DFT results

formula & space group & functional & atomic volume [Å³/atom] & lab value \\
\hline
CaAgAs & P$\bar{6}$2m, #189 & DFT (LDA) & 20.0 & volume = 21.32 Å³/atom (diffraction) \\